First-principles data

## In3AlAs4 (P-43m)
r²SCAN+rVV10 results
cell volume per atom: 27 A^3/atom

## LaThAs2 (P4/mmm)
r²SCAN+rVV10 results
cell volume per atom: 28 A^3/atom

## RuP4 (P4_12_12)
r²SCAN results
cell volume per atom: 16 A^3/atom
experimental value: RuP4 (P-1): volume 15.44 Å³/atom (diffraction)

## Sr2Ac3N3H4 (I4/mmm)
r²SCAN results
cell volume per atom: 18 A^3/atom

## Ta2V3Ge (Cmcm)
r²SCAN results
cell volume per atom: 15 A^3/atom

## KReN2 (P6_3/mmc)
r²SCAN results
cell volume per atom: 12 A^3/atom

## Rb3Na9Bi4 (Pm-3m)
r²SCAN+rVV10 results
cell volume per atom: 30 A^3/atom

## NaNi4O5 (P-1)
r²SCAN results
cell volume per atom: 9 A^3/atom